Simulation summary

DFT-PBEsol run on PdNi3GeSi3 [R3], [11-20] axis strained uniaxially by -2% finished: calculated electronic band gap = 0.00 eV
DFT (LDA) run on MgZnSiAl2 [I4mm], on the lattice of MgZnGaAl2 finished: calculated electronic band gap = 0.00 eV
DFT-HSE06 run on RbIn2TiCl6 [R3], -0.75% biaxial strain in the (0001) plane (remark: doubtful: the run may have ended in a false, metastable or unconverged electronic or spin state) finished: calculated electronic band gap = 0.00 eV
DFT-PBEsol run on In3Ga4Sb3As4 [R3m], at 4.5 GPa finished: calculated electronic band gap = 0.00 eV
DFT-r2SCAN run on CdBiAsO5 [P-1] (remark: doubtful: the k-points may have missed a band edge, or a crossing of bands) finished: calculated electronic band gap = 3.58 eV
DFT-PBEsol run on La3MnSb5 [P6_3/mcm] finished: calculated electronic band gap = 0.00 eV
DFT-HSE06 run on In5P2As3 [I-4m2], +1.6% equibiaxial strain in (110) finished: calculated electronic band gap = 0.58 eV; vs experiment: In5P2As3 (alloy, F-43m): band gap 0.79 eV (film, 77 K, photoluminescence)
DFT-HSE06 run on ScPt6Bi [P4/mmm] finished: calculated electronic band gap = 0.00 eV
HSE06+D3(BJ) run on GeAsSe [Pnna], +2.25% biaxial strain in (001), no Poisson relaxation finished: calculated electronic band gap = 2.13 eV
HISS run on V2ReS4Se2 [P3m1] finished: calculated electronic band gap = 0.00 eV
DFT-PBEsol run on TaMnIr2 [Pmmm], +1.5% biaxial strain in (001), no Poisson relaxation (remark: not the ground state) finished: calculated electronic band gap = 0.00 eV
AM05 run on Pt3Co5Pd2 [P3m1] finished: calculated electronic band gap = 0.00 eV
HSE12s run on Mg2SnGeS6 [R3] finished: calculated electronic band gap = 2.12 eV
DFT (LDA) run on Ti6MnCo [I4/mmm], P = 6 GPa finished: calculated electronic band gap = 0.00 eV
DFT-PBEsol run on Y5Lu3Sb8 [R-3m] finished: calculated electronic band gap = 0.00 eV
DFT-HSE06 run on CsAlSe2 [C2/c] finished: calculated electronic band gap = 3.75 eV
DFT-HSE06 run on K2InBiI6 [R3] finished: calculated electronic band gap = 1.88 eV
DFT-HSE06 run on perovskite SrBiO3, shear strain of +1.5% between the [100] and [010] directions finished: calculated electronic band gap = 1.36 eV
MGGAC run on β-lead(II) oxide [Pbcm], +3.6% equibiaxial strain in (100) finished: calculated electronic band gap = 2.52 eV; vs experiment: unstrained PbO (massicot (β), Pbcm): band gap 2.8 eV (approximate value)
mBEEF run on Cr3Fe5 [Cmmm], +2% equibiaxial strain in (001) (remark: doubtful) finished: calculated electronic band gap = 0.00 eV
DFT (LDA) run on PdNi2Sn [P4/mmm] finished: calculated electronic band gap = 0.00 eV
LAK run on SrCu [P6_3/mmc] finished: calculated electronic band gap = 0.00 eV
HSEsol run on Pb4Ge3Sn [Cmm2] finished: calculated electronic band gap = 0.00 eV
PBE0-1/3 run on TeSe2 [R-3m] finished: calculated electronic band gap = 1.11 eV